rhombohedral TaMnB$_{4}$ [R3m] by DFT-PBEsol → DOS within ~0.2 eV of E$_{F}$ 0.406 states/eV per atom, spin polarization ratio near the Fermi energy 13.79 %, maximum local spin moment 1.305 μ_B
ZrNbCl6 [Fm-3m] by SCAN (remark: doubtful: it includes the strain energy of another functional's geometry) → formation energy from the elements -1.53 eV per atom
NdNi3C [Pm-3m] by SevenNet-l3i5 (machine-learned potential) → volume per atom 12.9 Å³ per atom
rhombohedral Al$_{2}$PSb [R3m], -2% axial strain in the [0001] direction by WC → calculated energy band gap 0.33 eV
trigonal PtCdAl$_{2}$ [P$\bar{3}$m1] by DFT-PBEsol → formation energy from the elements -0.41 eV per atom
tetragonal GaAlP$_{2}$ [P$\bar{4}$m2] by RPBE → hole effective mass m$_{h}$* harmonically averaged over directions 0.276 m₀
tetragonal Te$_{2}$MoO$_{9}$ [P4/mmm] by DFT-PBE → DOS within ~0.4 eV of E$_{F}$ 0.184 states/eV per atom
cubic Mn3Ga [Fm-3m], +4.5% uniaxial strain along [110] by DFT-r2SCAN → DOS within ~0.2 eV of E$_{F}$ 0.711 states/eV per atom, average electron speed at the Fermi level 2.789 10⁵ m/s, spin polarization ratio near the Fermi energy -11.46 %, maximum local spin moment 3.410 μ_B; vs experimental value: unstrained Mn3Ga (I4/mmm): ordered moment 2 μB (powder, for Mn, neutron diffraction)
monoclinic LaCr$_{7}$O$_{12}$ [C2/m] by PBE+U → maximum local spin moment 3.060 μ_B
Li2FeS3 [Cm] by DFT-PBEsol → magnetic moment per atom 0.00 μ_B/atom
NaCuGaS3 [Imm2] by DFT-PBE → theoretical density 3.731 g/cm^3, average nearest-neighbor distance 2.379 Å, a 3.539 Å, cell length b 4.548 Å, length of lattice vector c 13.96 Å, Ga-site bond length averaged over the 7 nearest neighbours 2.718 Å
orthorhombic HfSn$_{3}$O$_{8}$ [Pmmm] by LAK (remark: doubtful: it includes the strain energy of another functional's geometry) → formation energy from the elements -2.52 eV per atom
trigonal Zn$_{4}$SSe$_{2}$Te [P3m1] by MACE-MPA-0 (machine-learned potential) (remark: without LO-TO splitting) → ω$_{max}$(Γ) 286 1/cm
tetragonal La$_{2}$AuZn [P4/mmm] by DFT-PBE → volume per atom 26.9 Å³ per atom
rhombohedral HfV$_{2}$TiSi$_{4}$ [R3m] by vdW-DF-cx → volume per atom 15.0 Å³ per atom
δ3-molybdenum mononitride by PBE+D3(BJ) → volume per atom 9.9 Å³ per atom; vs experimental value: volume 10.01 Å³/atom (diffraction)